Measurements on SiC (cubic, F-43m) find a smallest direct gap of 6.0 eV (300 K). At the PBEsol level, 6H-silicon carbide (initially P63mc) shows a calculated direct band gap of 3.018 eV.
In the lab, AlN (F-43m) shows a smallest direct gap of 5.93 eV (film, spectroscopic ellipsometry). According to HSE06@PBE, zinc-blende aluminum nitride has a calculated direct band gap of 5.346 eV.
At the GW (G0W0@PBE) level, ordered Ba0.5Sr0.5O in P4/mmm (P = 12 GPa) shows a calculated direct band gap of 3.111 eV.
As measured, SnS2 (CdI2 type, P-3m1) has a smallest direct gap of 2.88 eV (single crystal, forbidden direct transitions, optical absorption). At the PBE level, SnS2 in I4/m shows a calculated direct band gap of 0.302 eV.
At the r2SCAN0 level, LuGa2AlO6 in R3 shows a calculated direct band gap of 6.640 eV.
Measurements on Mg0.5Zn0.5O (alloy, P63mc) find a band gap of 4.5 eV (film). At the mBJ level, ordered Mg0.5Zn0.5O in Pmn21 (+3% uniaxial deformation along [010], cell otherwise fixed) shows a calculated direct band gap of 3.401 eV.
According to PBE0, Cs2PbSnBr6 in P4/mmm (under biaxial strain of +1.2% in the (110) plane) has a calculated direct band gap of 2.498 eV.
At the PBE+D3(BJ) level, KAg2AsO4 in I-42m (remark: doubtful: the gap is so narrow that the bands may be crossed or inverted) shows a calculated direct band gap of 1.016 eV.
As measured, unstrained TiO2 (rutile, P42/mnm) has a smallest direct gap of 3.2 eV. At the HSEsol level, rutile (titanium dioxide) (+1% [001] uniaxial strain) shows a calculated direct band gap of 3.261 eV.
According to PBEsol, a nanosheet of GePH6F has a calculated direct band gap of 4.543 eV.
According to HSE06, Al2InGaO6 in P-6m2 has a calculated direct band gap of 3.432 eV.
According to HSE06@PBE, ordered W0.5Mo0.5O3 in P21 (-1.5% [010] uniaxial strain) has a calculated direct band gap of 3.165 eV.